Formula  Symmetry  Case  Method  Remark  Result  experimental value
LaInF6  R-3, no. 148  -  r²SCAN  -  V/N 21.4 Å³/atom  -
Zr4InAl  P-6m2  -  SOGGA11  -  V/N 22.1 Å³/atom  -
aluminum monotelluride (AlTe)  R3m, no. 160  at 6 GPa  r2SCAN+D3(BJ)  -  cell parameter a 3.932 Å; c-axis lattice parameter 24.11 Å; density ρ 4.769 g/cm^3; mean nearest-neighbor separation 2.547 Å; smallest first-neighbour distance of aluminum 2.487 Å; distance from aluminum to the furthest atom in its first coordination sphere 2.609 Å  -
ordered P2Se0.25S0.75  P1, no. 1  -  r2SCAN+D3(BJ)  -  density ρ 2.616 g/cm^3; mean nearest-neighbor separation 2.191 Å; cell parameter a 5.670 Å; b-axis lattice constant 6.417 Å; c-axis lattice parameter 7.925 Å; mean separation ⟨d⟩ between selenium and its 2 closest neighbors 2.289 Å  -
CaYIrRh3  R3m, no. 160  +3.6% shear strain between [0001] and [1-100]  GGA-PBEsol  -  calculated bandgap 0.00 eV  -
CrAl4  Im-3m, no. 229  -  HISS  -  V/N 17.6 Å³/atom  -
ZrIrCuZn  I-4m2, no. 119  on the lattice of ZrIrPtZn  LDA  -  electronic DOS in a window of about ±0.2 eV centered on the Fermi energy 0.577 states/eV per atom; Fermi-surface average of vF 3.110 10⁵ m/s  -
BeCd4Se5  I-4, no. 82  -  GGA-PBEsol  doubtful  static relative permittivity 10.9  -
Ge4SSeTe2  R3m  at 6 GPa  GGA-PBEsol  without LO-TO splitting  top zone-centre optical mode 236 cm^-1  -
In3NAsSb  P3m1  +1% uniaxial strain along [1-100]  r²SCAN  -  cell parameter a 4.155 Å; c-axis lattice parameter 10.47 Å; density ρ 5.935 g/cm^3; mean nearest-neighbor separation 2.444 Å; smallest first-neighbour distance of indium 2.162 Å; distance from indium to the furthest atom in its first coordination sphere 2.743 Å  -
SnGeMnTe4  Cm  -  GGA-PBEsol  -  E_f -0.10 eV/atom  -
Zn5S2SeTe2  R3m  -  MACE-MPA-0+D3(BJ) (machine-learned potential)  -  V/N 23.6 Å³/atom  -
ordered Cd0.75Zn0.25Te  Amm2, no. 38  +3% uniaxial strain along [100]  GGA-PBEsol  -  elastic strain energy 3.811 meV/atom; stress along the uniaxial loading direction (positive for tension) 1.244 GPa  -
ZrPd2Al  Immm, no. 71  -  r²SCAN  -  electronic DOS in a window of about ±0.4 eV centered on the Fermi energy 0.550 states/eV per atom; highest zone-center phonon frequency of the computed cell 280.7 cm^-1  -
ordered BaScAgTe2.5Se0.5  Amm2, no. 38  -  r²SCAN  -  harmonic mean of the directional hole effective masses 0.343 m0; highest zone-center phonon frequency of the computed cell 207.0 cm^-1; E_mix (ref. BaScAgSe3 and BaScAgTe3, both Cmcm) -0.279 meV/atom  -
Ag2InBS4  I-4, no. 82  -  GW (G₀W₀@r2SCAN)  -  calculated lowest direct bandgap 2.317 eV  -
Cd4In6O12Te  I-43m, no. 217  -  GGA-PBEsol  -  bulk modulus 75 GPa  -
Ga5AsSb4  I-4m2  -  PET-OMAD-S (machine-learned potential)  -  C44 36.74 GPa; VRH Poisson's ratio 0.268; HV (empirical estimate) 4.220 GPa; longitudinal wave velocity of the polycrystalline aggregate 3.992 km s⁻¹; polycrystalline transverse sound velocity 2.246 km s⁻¹; Debye temperature from elastic wave velocities 247.1 K  -
CsCaLaCl6  P312  -  vdW-DF3-opt1  -  V/N 35.2 Å³/atom  -
TiGeP2O  Cc, no. 9  -  r²SCAN  -  harmonic mean of the directional hole effective masses 0.536 m0  -
ordered Sr0.5Ca1.5Ag3Ga  R3m, no. 160  -  r²SCAN  -  density ρ 6.273 g/cm^3; mean nearest-neighbor separation 2.964 Å; cell parameter a 5.771 Å; c-axis lattice parameter 27.39 Å; average Ag-site bond length (6 nearest neighbors) 2.865 Å  -
As2Te5  C2/m  -  optB86b-vdW  doubtful: it includes the strain energy of another functional's geometry  E_f 0.07 eV/atom  -
PtSe6Br2  P-1, no. 2  -  GGA-PBEsol  -  calculated lowest direct bandgap 0.916 eV  -
Zr4CdAg  P4/mmm, no. 123  -  GGA-PBEsol  -  C33 138.3 GPa; C44 56.11 GPa; orientationally averaged unscreened plasma frequency 3.737 eV; unscreened plasma energy in the basal plane 3.744 eV; free-carrier plasma energy in the c direction 3.723 eV; directionally averaged resistivity–mean free path product 14.17 10⁻¹⁶ Ω m²  -
calcium thioaluminate (CaAl2S4)  R-3m, no. 166  +1.5% shear strain between [1-100] and [0001]  PBEsol+D3(BJ)  -  elastic strain energy 0.213 meV/atom; τ 0.214 GPa  -
ordered CuGaSe1.5Te0.5  C2, no. 5  +3.6% shear strain between [100] and [010]  r²SCAN  -  elastic strain energy 3.938 meV/atom; τ 1.513 GPa  -
ordered Cd0.5Hg0.5S0.5Te0.5  Pmm2, no. 25  -  WC  without LO-TO splitting  top zone-centre optical mode 268 cm^-1  -
Ba2AgO2F  R-3m, no. 166  -  HSE06  -  calculated lowest direct bandgap 4.153 eV  -
MnF3  Pm-3m  -  GGA-PBEsol  -  V/N 13.9 Å³/atom  MnF3 (C2/c): volume = 12.55 Å³/atom (diffraction)
L10 titanium aluminide  -  -3% uniaxial strain along [001], other dimensions held  optB88-vdW  -  lowest optical-branch frequency at the BZ center (negative for an imaginary mode) 279.4 cm^-1  -
TiHfCN  P4mm, no. 99  -  MACE-MPA-0 (machine-learned potential)  without LO-TO splitting  top zone-centre optical mode 623 cm^-1  -
HfV2Rh9  P-3m1, no. 164  +0.8% biaxial strain in the (0001) plane  HSE06  -  calculated bandgap 0.00 eV  -